{"compound": "NiC2O4 (nickel(II) oxalate)", "space_group": "P21/c", "method": "DFT-HSE06", "extinction coefficient k at 589 nm": 0.000}
{"compound": "Ta3Zr2Fe2", "space_group": "C2/m", "system": "+1.2% biaxial strain in the (001) plane", "method": "DFT-r2SCAN", "density of states N(E) averaged over approximately E_F ± 0.2 eV [states/eV per atom]": 0.889, "energy relative to the unstrained structure [meV atom⁻¹]": 2.593, "mean in-plane normal stress in the tension-positive convention [GPa]": 1.689}
{"compound": "KLu2NbO6", "space_group": "P21/c", "method": "MACE-MPA-0 (machine-learned potential)", "modulus of rigidity (Hill average) [GPa]": 54.49, "E_Hill [GPa]": 137.5, "Hill-averaged Poisson ratio": 0.262, "polycrystalline longitudinal sound velocity [km/s]": 5.007, "transverse elastic wave velocity in the polycrystal [km/s]": 2.844, "elastic Debye temperature θ_D [K]": 388.3}
{"compound": "rutile SnO2", "space_group": "P42/mnm", "system": "-0.75% biaxial strain in the (100) plane", "method": "DFT (LDA)", "cell volume per atom [Å3/atom]": 12.1, "experiment": "unstrained SnO2 (P42/mnm): volume 11.92 Å³/atom (diffraction)"}
{"compound": "Mg2LuWO6", "space_group": "C2/m", "method": "PET-OMAD-S (machine-learned potential)", "cell volume per atom [Å3/atom]": 11.9}
{"compound": "Na2SiS3", "space_group": "Cmc21", "system": "constrained to the Ag2SiS3 lattice", "method": "DFT-HSE06", "calculated electronic band gap [eV]": 4.16}
{"compound": "La4HfZrO10", "space_group": "Amm2", "method": "DFT-r2SCAN", "E_f [eV atom⁻¹]": -3.76}
{"compound": "TiSnS2Se2", "space_group": "Cm", "system": "-2.4% [010] uniaxial strain", "method": "DFT-r2SCAN", "density of states N(E) averaged over approximately E_F ± 0.2 eV [states/eV per atom]": 0.178}
{"compound": "CsRbMgFeH6", "space_group": "P3m1", "method": "DFT-PBEsol", "cell volume per atom [Å3/atom]": 15.4}
{"compound": "P2Se3 (diphosphorus triselenide)", "space_group": "P-3m1", "system": "constrained to the As2Se3 lattice", "method": "PBEsol+D3(BJ)", "bulk modulus B [GPa]": 27}
{"compound": "Cd5PbS3Se3", "space_group": "P3m1", "method": "rev-vdW-DF2", "E_f [eV atom⁻¹]": -0.61}
{"compound": "CdSn3Te4", "space_group": "R-3m", "method": "DFT-r2SCAN", "E_f [eV atom⁻¹]": -0.30}
{"compound": "C5H16N2O10P2", "space_group": "P-1", "method": "rVV10", "calculated electronic band gap [eV]": 4.25}
{"compound": "SnNb3Se6Te2", "space_group": "P3m1", "system": "pressurized to 4.5 GPa", "method": "mBEEF", "calculated electronic band gap [eV]": 0.00}
{"compound": "Pb2RuTaO6", "space_group": "P4/mmm", "method": "DFT (LDA)", "remark": "doubtful", "lowest optical-branch frequency at the BZ center (negative for an imaginary mode) [cm⁻¹]": 21.95}
{"compound": "SrRh4P3", "space_group": "P4/mmm", "system": "shear strain of +1.2% between the [110] and [001] directions", "method": "MS1", "density of states N(E) averaged over approximately E_F ± 0.2 eV [states/eV per atom]": 0.314}
{"compound": "C2N2O2Se", "space_group": "Pnma", "system": "pressurized to 1 GPa", "method": "HSE06+D3(BJ)", "m_e* [m0]": 2.02}
{"compound": "Ru3Ir3Co", "space_group": "Cm", "system": "all spins aligned parallel", "method": "DFT-PBEsol", "cell volume per atom [Å3/atom]": 13.3}
{"compound": "VSn3S4Te4", "space_group": "P3m1", "method": "r²SCAN+rVV10+SOC", "density of states N(E) averaged over approximately E_F ± 0.4 eV [states/eV per atom]": 0.376, "maximum spin magnetic moment on a single atom [μ_B]": 1.617, "maximum absolute m_orb over all atomic sites [μ_B]": 0.062}
{"compound": "Mo3Rh", "space_group": "Pm-3n", "method": "RPA@r²SCAN", "E_f [eV atom⁻¹]": 0.00}
{"compound": "Sc2CuGe3", "space_group": "P-6m2", "method": "N12", "E_f [eV atom⁻¹]": -0.55}
{"compound": "La2AgAuO4", "space_group": "P-1", "system": "+2% uniaxial strain along [010]", "method": "DFT-HSE06", "first-shell O bond distance (max.) [Å]": 2.431, "average transverse strain [%]": -0.591}
{"compound": "PtAuPb2", "space_group": "R-3m", "method": "SCAN+rVV10", "density of states N(E) averaged over approximately E_F ± 0.2 eV [states/eV per atom]": 0.415, "Fermi-surface average of v_F [10⁵ m/s]": 11.03, "energy relative to the P-3m1 phase [meV atom⁻¹]": 115.6}
{"compound": "La2Co2PbGe3Si2", "space_group": "Ima2", "method": "DFT-r2SCAN", "density of states N(E) averaged over approximately E_F ± 0.4 eV [states/eV per atom]": 0.363, "configurational energy (C2 ordering taken as zero) [meV atom⁻¹]": -5.389}